Simulation summary

We ran RPBE on cubic lanthanum dihydride and found that its unit-cell parameter a is 5.706 Å. Measurements on it find a = 5.663 Å (cubic, 0 K). We ran DD-r²SCANH with spin-orbit coupling on tetragonal TlS (I4/mcm) (on the r2SCAN+rVV10 structure) and found that its theoretical direct band gap is 1.52 eV. As measured, TlS (TlS II, α-NaFeO2 type, R-3m) has an optical gap of 1.0 eV (298 K, high-pressure phase retained at ambient pressure, uncertainty 0.1 eV, optical absorption). We ran RPBE on BaTm2ZnO5 (Pnma) (remark: of the electrons alone, at long wavelengths) and found that its refractive index is 2.11 and its optical anisotropy Δn is 0.0188. We ran an optimally tuned hybrid with spin-orbit coupling on antifluorite sodium selenide (on the r2SCAN+rVV10 structure) and found that its theoretical energy gap is 4.36 eV. When C15 NbCr2 (Fd-3m) is calculated with SCAN, the elastic stiffness coefficient c33 is 300 GPa, the elastic stiffness coefficient c44 is 65.4 GPa and the elastic stiffness coefficient c66 is 65.4 GPa. We ran vdW-DF-cx on MAX-phase Ti2AlN and found that its elastic stiffness coefficient c33 is 298 GPa, its elastic stiffness coefficient c44 is 133 GPa and its elastic stiffness coefficient c66 is 127 GPa. When pseudobrookite-type magnesium dititanate is calculated with HSE06+D3, the elastic stiffness coefficient c33 is 288 GPa, the elastic stiffness coefficient c44 is 88.7 GPa and the elastic stiffness coefficient c66 is 56.2 GPa. When LiCuVO4 (Imma) is calculated with r²SCAN0, the unit-cell parameter a is 5.602 Å, the b-axis length is 5.734 Å and the c is 8.683 Å. When it is measured, a = 5.648, b = 5.786, c = 8.694 Å (single crystal, 1.6 K, single-crystal neutron diffraction, on the paper's own axes). When YbP (Fm-3m) is calculated with revPBE, the ΔE_f is -1.14 eV per atom. When SrBi2Nb2O9 (strontium bismuth niobate) (Cmc2_1) (on the r2SCAN structure) is calculated with B3LYP, the theoretical energy gap is 4.02 eV. Experiment gives it a band gap of 3.43 eV (powder, UV-visible absorption edge). When NaMnF3 (Pnma) is calculated with AM05, the elastic stiffness coefficient c33 is 89.4 GPa, the elastic stiffness coefficient c44 is 21.3 GPa and the elastic stiffness coefficient c66 is 25.5 GPa. We ran PBE+D3 on MnP-type cobalt monophosphide and found that its ΔE_f is -0.71 eV per atom. In the lab, CoP (Pnma) shows a formation enthalpy of -34 kcal/mol (298 K). We ran HSEsol on AlAs (aluminum arsenide) and found that its static dielectric constant ε_0 is 10.1. Measurements on AlAs (F-43m) find a static permittivity of 10.1 (zincblende, 300 K). When rock-salt uranium mononitride is calculated with DFT (PBEsol), the total magnetic moment per atom is 0.55 μB per atom. We ran r²SCAN+rVV10 on L12 Cu3Au and found that its bulk elastic modulus is 171 GPa. In the lab, it shows a bulk modulus of 152 GPa. When scheelite yttrium lithium fluoride is calculated with BLYP, the ΔE_f is -3.92 eV per atom.